{"formula": "Tb₃Al₆C₆H₂", "sg": "R3̄m", "xc": "r2SCAN", "formation energy from the elements [eV per atom]": -0.5}
{"formula": "Na2PbZn3Cl12", "sg": "P-31m", "xc": "rev-vdW-DF2", "formation energy from the elements [eV per atom]": -1.3}
{"formula": "Ta3Nb2Sb4", "sg": "Cm", "xc": "PBE", "formation energy from the elements [eV per atom]": -0.2}
{"formula": "Cs₂CuHSe₂", "sg": "C2/m", "xc": "r2SCAN+rVV10", "formation energy from the elements [eV per atom]": -0.8}
{"formula": "CaAl₁₂Si₄O₂₇", "sg": "P3̄", "xc": "r2SCAN", "formation energy from the elements [eV per atom]": -3.2}
{"formula": "Tl₂SrXeS₂", "sg": "R3̄m", "xc": "rev-vdW-DF2", "formation energy from the elements [eV per atom]": -1.0}
{"formula": "Na₄Mg₃Sb₂O₁₀", "sg": "P1", "xc": "r2SCAN", "formation energy from the elements [eV per atom]": -2.2}
{"formula": "Ca2Si", "sg": "P63/mmc", "lab value": "Ca2Si (Pnma): formation enthalpy = -168 kJ/mol (powder, 298 K, Knudsen effusion mass spectrometry and microbalance)", "xc": "r2SCAN", "formation energy from the elements [eV per atom]": -0.5}
{"formula": "NePt₃O₄", "sg": "Pm3̄n", "case": "NM calculation", "xc": "r2SCAN+rVV10", "formation energy from the elements [eV per atom]": -0.4}
{"formula": "Yb₃Au₂Te₄", "sg": "F4̄3m", "xc": "r2SCAN+rVV10", "formation energy from the elements [eV per atom]": -1.2}
{"formula": "thallium magnesium trichloride (TlMgCl₃)", "sg": "Pnma", "xc": "r2SCAN+rVV10", "formation energy from the elements [eV per atom]": -1.8}
{"formula": "SrPt2Si2", "sg": "P4/nmm", "xc": "r2SCAN", "formation energy from the elements [eV per atom]": -1.0}